| compound | symmetry | system | functional | remark | total magnetic moment per atom [μB/atom] | experimental value |
|---|---|---|---|---|---|---|
| MgFe2B2 | I4/mmm | on the lattice of LuFe2B2 | LDA (VWN) | - | 0.5 | - |
| AgFeO4Zr | Pnma | - | PBE+U | - | 0.0 | - |
| GaTe4V | P2/m | -1.5% uniaxial strain parallel to [001] | HSE | - | 0.0 | - |
| As2EuIn2 | P6_3/mmc | - | PBE+D3(BJ)+U | - | 1.4 | saturation moment per atom = 1.38 μB (single crystal, in a saturating field, 2 K, magnetization isotherm) |
| Heusler FeRu2Sn | - | - | rev-vdW-DF2 | - | 1.0 | saturation moment per atom = 0.825 μB (Heusler, 77 K, in a field of 7 kOe) |
| Pb4MnS2Te3 | C2/m | +2% biaxial strain in the (001) plane | GGA-PBEsol | - | 0.5 | - |
| Fe2NiPd | P4/mmm | - | vdW-DF-C09 | - | 1.6 | - |
| CaCuO12V4 | P-1 | (001)-plane biaxial strain: -0.75% | GGA-PBE | - | 0.1 | - |
| MnO4Ru | Cmmm | - | rSCAN | doubtful | 0.2 | - |
| FeAl2O4 | Fd-3m | +2% uniaxial strain along [110] | GGA-PBE | - | 0.0 | - |
| As2CrMnNi2 | P-62m | (0001)-plane biaxial strain: +1% | GGA-PBEsol | - | 1.0 | - |
| HfN4VZr2 | Pmm2 | - | GGA-PBEsol | - | 0.1 | - |